formula & symmetry & functional & remark & total magnetic moment per atom [μB/atom] & measured \\
\hline
Nd2GeS & C2/c & r²SCAN+rVV10 & 4f moments left out & 0.00 & - \\
Ru5Ta3B2 & P4/mbm & r2SCAN meta-GGA & - & 0.00 & - \\
TiPbO4 & P2_1/c & r²SCAN+rVV10 & - & 0.00 & - \\
IrRuCsAs2 & I-4m2 & r2SCAN meta-GGA & - & 0.00 & - \\
Ba5BiMo4O8F21 & P1 & r2SCAN meta-GGA & - & 0.00 & - \\
In4K5I9 & I4/mmm & r²SCAN+rVV10 & - & 0.00 & - \\
Ir2HgSe4 & P2_1/m & r2SCAN meta-GGA & - & 0.00 & - \\
ZrMgS2 & P6_3/mmc & r2SCAN meta-GGA & - & 0.00 & - \\
BiAgCuY5 & Fmmm & DFT (PBEsol) & - & 0.00 & - \\
NbHfO4 & C2/c & r2SCAN meta-GGA & - & 0.00 & - \\
La3Sr2BaTe6 & P-4m2 & DFT (PBEsol) & - & 0.00 & - \\
Pt5SiSb & P4/mmm & r2SCAN meta-GGA & - & 0.00 & - \\
Mg16AuZr7O32 & P-1 & r2SCAN meta-GGA & - & 0.00 & - \\
Al2CrMoTiC2 & R3m & r2SCAN meta-GGA & - & 0.00 & - \\
BaNd5Te8 & I-4 & r²SCAN+rVV10 & 4f moments left out & 0.00 & - \\
UHgO4 & Cmmm & r2SCAN meta-GGA & - & 0.00 & - \\
AlW8 & I4/mmm & r2SCAN meta-GGA & - & 0.00 & - \\
Y2SrO4 & R3m & HSEsol & - & 0.00 & - \\
Ta9Na8N18 & C2/m & r2SCAN meta-GGA & the magnetic order is undecided & 0.02 & - \\
Ce12CsO24 & P2/m & r2SCAN meta-GGA & the magnetic order is undecided & 0.03 & - \\
K24Bi7AuCl48 & P-1 & HSEsol & - & 0.00 & - \\
BaTiO2(O2) & P4bm & r2SCAN meta-GGA & - & 0.00 & - \\
Pd15Ni6Tc23 & Pm & r2SCAN meta-GGA & - & 0.00 & - \\
NiAs-type MnSb & - & r2SCAN meta-GGA & - & 1.86 & net moment 1.8 μB/atom \\